First-principles data

[GW (G0W0 from PBE)] cubic perovskite SrTiO3, +3% axial strain in the [111] direction: computed min. direct gap = 3.381 eV [lab value: unstrained SrTiO3 (cubic perovskite, Pm-3m): smallest direct gap = 3.77 eV (single crystal, 300 K, spectroscopic ellipsometry)]
[HSE06 hybrid DFT] InGa5Sc2N8 (P-42m, #111), in the InGa5Al2N8 lattice: computed min. direct gap = 3.748 eV